Simulation summary

Q: What does HSEsol+SOC give for AlSr2O4 (I4/mmm, #139)?
A: The calculated energy gap is 0.0 eV.

Q: What does optB86b-vdW give for a (11-20)-oriented surface of IrKS2 (R-3m, #166) (5.6 Å film)?
A: The calculated energy gap is 0.0 eV.

Task: estimate the r²SCAN+rVV10 result for IrCo2Fe13 (P4/mmm, #123).
Answer: calculated energy gap 0.0 eV

Task: estimate the PBEsol result for brannerite-type zinc metavanadate.
Answer: calculated energy gap 2.2 eV
Experiment gives it a band gap of 2.09 eV (powder, diffuse reflectance).

Q: What does PBEsol+D3 give for a (100)-oriented surface of PbSr4Se5 (I4/m, #87) (19.6 Å film)?
A: The calculated energy gap is 2.0 eV.

Q: What does PBEsol give for a (001)-oriented surface of gadolinium disulfide (GdS2) (P21/c, #14) (15.5 Å film)?
A: The calculated energy gap is 0.9 eV.

Q: What does rVV10 give for ReTcLa2Na4N8 (C2, #5)?
A: The calculated energy gap is 1.5 eV.

Q: What does HSE06 give for CdMgSTe (Pmc21, #26)?
A: The calculated energy gap is 2.2 eV.